First-principles data

SevenNet-l3i5 (machine-learned potential) run on Mo2VN3 [R32, no. 155] finished: volume = 9.7 Å³/atom
PBE run on VTaN2 [Pmm2, no. 25], uniaxial strain ε = -3% along [100] finished: volume = 9.7 Å³/atom
PBEsol run on ordered KCl0.5I0.5 [R-3m, no. 166] finished: volume = 36.6 Å³/atom
PBEsol+D3(BJ) run on Li6O2ClBr [P4/mmm, no. 123] finished: shear modulus (Hill average) = 46.60 GPa, Young's modulus (Hill average) = 110.4 GPa, elastic constant C11 = 111.8 GPa, elastic constant C12 = 33.04 GPa, elastic constant C13 = 31.73 GPa
LDA run on Zn2CdMg2O5 [R3m, no. 160], under uniaxial strain of +2% in the [11-20] direction, other dimensions fixed finished: mean electron effective mass = 0.20 m_e
PBEsol run on MgZn3S4 [P3m1], on the lattice of CdZn3S4 finished: bulk modulus = 65 GPa
PBE+U run on KMnZn3F9 [P-6c2] finished: net magnetic moment = 0.36 μB/atom
PBE0 run on CuLiO [Cmcm, no. 63] finished: calculated band gap = 2.83 eV
SCAN run on ordered InTe0.5Se0.5, sheet (remark: doubtful) finished: electron affinity = 4.34 eV
PET-OMAD-S (machine-learned potential) run on GaZnPS [R3m, no. 160] finished: volume = 19.7 Å³/atom
PBEsol run on NiFe [Pm-3m, no. 221] finished: volume = 11.0 Å³/atom; vs experiment: NiFe (P4/mmm): volume = 11.49 Å³/atom (diffraction)
rSCAN run on rocksalt strontium selenide (remark: without LO-TO splitting) finished: highest zone-center phonon frequency = 137 cm-1; vs experiment: zone-centre TO phonon = 141 cm⁻¹